Calculated properties

## KZn4SbO7 (P6_3mc)
r2SCAN results
bulk-to-shear modulus ratio: 2.88
longitudinal speed of sound: 6.30 km/s
shear wave velocity: 3.07 km/s
average sound speed v_avg: 3.45 km/s
θ_Debye: 443 K
minimum lattice thermal conductivity: 1.3 W/m-K

## Sc4Ag2ZnGa (R-3m)
r2SCAN results
remark: metallic, and in good metals electrons carry most of the heat
bulk-to-shear modulus ratio: 2.44
longitudinal speed of sound: 4.86 km/s
shear wave velocity: 2.50 km/s
average sound speed v_avg: 2.80 km/s
θ_Debye: 311 K
minimum lattice thermal conductivity: 0.76 W/m-K

## Ca2YRuO6 (P2_1/c)
r2SCAN results
bulk-to-shear modulus ratio: 2.03
longitudinal speed of sound: 7.28 km/s
shear wave velocity: 3.97 km/s
average sound speed v_avg: 4.43 km/s
θ_Debye: 565 K
minimum lattice thermal conductivity: 1.6 W/m-K

## TaPt5 (Cmmm)
r2SCAN results
remark: metallic, and in good metals electrons carry most of the heat
bulk-to-shear modulus ratio: 2.99
longitudinal speed of sound: 4.33 km/s
shear wave velocity: 2.08 km/s
average sound speed v_avg: 2.34 km/s
θ_Debye: 279 K
minimum lattice thermal conductivity: 0.76 W/m-K

## Lu (R-3m)
r2SCAN results
remark: metallic, and in good metals electrons carry most of the heat
bulk-to-shear modulus ratio: 1.37
longitudinal speed of sound: 3.03 km/s
shear wave velocity: 1.84 km/s
average sound speed v_avg: 2.04 km/s
θ_Debye: 197 K
minimum lattice thermal conductivity: 0.40 W/m-K
measured: Lu (P63/mmc): longitudinal speed of sound 2.765 km/s (293 K), transverse speed of sound 1.574 km/s (293 K), Debye temperature 166 K (298 K)

## BaSrAu2P2 (P-3m1)
r2SCAN results
remark: metallic, and in good metals electrons carry most of the heat
bulk-to-shear modulus ratio: 1.69
longitudinal speed of sound: 3.95 km/s
shear wave velocity: 2.27 km/s
average sound speed v_avg: 2.52 km/s
θ_Debye: 259 K
minimum lattice thermal conductivity: 0.56 W/m-K

## Al2Si2O5(OH)4 (P1)
r2SCAN+rVV10 results
bulk-to-shear modulus ratio: 2.40
longitudinal speed of sound: 6.37 km/s
shear wave velocity: 3.29 km/s
average sound speed v_avg: 3.69 km/s
θ_Debye: 518 K
minimum lattice thermal conductivity: 1.6 W/m-K
measured: longitudinal speed of sound 5.51 km/s (kaolinite), transverse speed of sound 2.84 km/s (kaolinite), Debye temperature 500 K (powder, calorimetric, adiabatic calorimetry)

## Co7Pd (Fm-3m)
r2SCAN results
remark: metallic, and in good metals electrons carry most of the heat
bulk-to-shear modulus ratio: 2.26
longitudinal speed of sound: 5.85 km/s
shear wave velocity: 3.09 km/s
average sound speed v_avg: 3.45 km/s
θ_Debye: 456 K
minimum lattice thermal conductivity: 1.3 W/m-K

## La4Mo2O11 (P42/n)
r2SCAN+U results
bulk-to-shear modulus ratio: 2.26
longitudinal speed of sound: 5.76 km/s
shear wave velocity: 3.04 km/s
average sound speed v_avg: 3.40 km/s
θ_Debye: 418 K
minimum lattice thermal conductivity: 1.1 W/m-K

## RaSr2Mn2Si4O14 (C2)
r2SCAN+U results
bulk-to-shear modulus ratio: 2.39
longitudinal speed of sound: 5.87 km/s
shear wave velocity: 3.04 km/s
average sound speed v_avg: 3.41 km/s
θ_Debye: 432 K
minimum lattice thermal conductivity: 1.2 W/m-K

## FeCoRh2 (P4/mmm)
r2SCAN results
remark: metallic, and in good metals electrons carry most of the heat
bulk-to-shear modulus ratio: 2.31
longitudinal speed of sound: 5.80 km/s
shear wave velocity: 3.04 km/s
average sound speed v_avg: 3.40 km/s
θ_Debye: 428 K
minimum lattice thermal conductivity: 1.2 W/m-K

## cesium selenite (P-3m1)
r2SCAN results
bulk-to-shear modulus ratio: 3.02
longitudinal speed of sound: 2.73 km/s
shear wave velocity: 1.31 km/s
average sound speed v_avg: 1.47 km/s
θ_Debye: 150 K
minimum lattice thermal conductivity: 0.35 W/m-K

## La2CoNiSn4 (Amm2)
r2SCAN results
remark: metallic, and in good metals electrons carry most of the heat
bulk-to-shear modulus ratio: 1.95
longitudinal speed of sound: 4.14 km/s
shear wave velocity: 2.29 km/s
average sound speed v_avg: 2.55 km/s
θ_Debye: 264 K
minimum lattice thermal conductivity: 0.59 W/m-K

## Y2Ir4GaGe3 (P-4m2)
r2SCAN results
remark: metallic, and in good metals electrons carry most of the heat
bulk-to-shear modulus ratio: 3.98
longitudinal speed of sound: 4.47 km/s
shear wave velocity: 1.94 km/s
average sound speed v_avg: 2.19 km/s
θ_Debye: 250 K
minimum lattice thermal conductivity: 0.68 W/m-K

## Sc2Ru2C3 (C2/m)
r2SCAN results
remark: metallic, and in good metals electrons carry most of the heat
bulk-to-shear modulus ratio: 1.97
longitudinal speed of sound: 6.98 km/s
shear wave velocity: 3.85 km/s
average sound speed v_avg: 4.29 km/s
θ_Debye: 549 K
minimum lattice thermal conductivity: 1.5 W/m-K

## Ba2SrFe2O6 (I4/mmm)
r2SCAN+U results
bulk-to-shear modulus ratio: 2.06
longitudinal speed of sound: 5.60 km/s
shear wave velocity: 3.04 km/s
average sound speed v_avg: 3.39 km/s
θ_Debye: 411 K
minimum lattice thermal conductivity: 1.1 W/m-K